SnPb2S3 [Amm2], [001] axis strained uniaxially by -1%
functional: r2SCAN+rVV10
volume: 25.0 Å³/atom

Sn2AuNi3 [P63/mmc], -0.75% biaxial strain parallel to (0001)
functional: DFT-PBEsol
volume: 16.1 Å³/atom

silver thioaluminate [P3m1], [11-20] axis strained uniaxially by -1%
functional: DFT-PBEsol
volume: 17.8 Å³/atom
lab value: unstrained AgAlS2 (P3m1): volume = 18.14 Å³/atom (diffraction)

Sn2AuNi3Sb [Cm], +2% biaxial strain parallel to (001)
functional: DFT-PBEsol
volume: 17.3 Å³/atom

HfSnSe4 [P-1], P-1 order with 50% unlike pairs
functional: rVV10
volume: 27.1 Å³/atom

AgAu [Pm-3m]
functional: DFT-r2SCAN
volume: 17.6 Å³/atom

Hg4ZnSeTe4 [I-4m2], +2% biaxial strain in the (001) plane
functional: DFT-r2SCAN
volume: 33.3 Å³/atom

NiKO6I [P312], [0001] axis strained uniaxially by +2.4%
functional: PET-OMat-S (machine-learned potential)
volume: 15.2 Å³/atom

RuW2B2 [P4/mbm]
functional: SevenNet-0 (machine-learned potential)
volume: 11.3 Å³/atom

Sb2B2P3As [P3m1]
functional: OFR2
volume: 18.1 Å³/atom

ordered Cd0.5Zn0.5Se0.875Te0.125 [Pmm2]
functional: DFT-PBEsol
volume: 25.9 Å³/atom

Au6CsFrSe4 [C2/m], +1.6% biaxial strain parallel to (010)
functional: DFT-PBEsol
volume: 30.6 Å³/atom

Pt2TiSe3Te3 [P3m1]
functional: optB88-vdW
volume: 25.0 Å³/atom

In2CuCo2 [I4/mmm], [100] axis strained uniaxially by +2.4%
functional: PET-OMat-S (machine-learned potential)
volume: 15.3 Å³/atom

argon [Fm-3m], under 2 GPa
functional: PBEsol+D3
volume: 27.5 Å³/atom

NiRu3 [Pmm2]
functional: CHGNet 0.3.0 (machine-learned potential)
volume: 13.3 Å³/atom

Ni5CrC2N2 [Cm], under 1.5 GPa
functional: DFT-PBEsol
volume: 8.5 Å³/atom

face-centered cubic nickel
functional: DFT (LDA)
volume: 10.0 Å³/atom
lab value: volume = 10.94 Å³/atom (diffraction)

Al3PtFe2 [P4/mmm]
functional: DFT-PBEsol
volume: 12.3 Å³/atom

Al4Ga2N3As3 [Cm], [010] axis strained uniaxially by +1%
functional: DFT-PBEsol
volume: 16.0 Å³/atom

Ba3N2 [C2/m]
functional: DFT-PBEsol
volume: 28.0 Å³/atom

Ga4CdAs4Se [R3m], [11-20] axis strained uniaxially by +2%
functional: DFT-HSE06
volume: 24.2 Å³/atom

TaZrS2Te2 [P3m1], [1-100] axis strained uniaxially by -2.4%
functional: rev-vdW-DF2
volume: 23.9 Å³/atom

Bi2RuKO6 [R3], -1.2% biaxial strain parallel to (0001)
functional: PET-OMat-S (machine-learned potential)
volume: 15.8 Å³/atom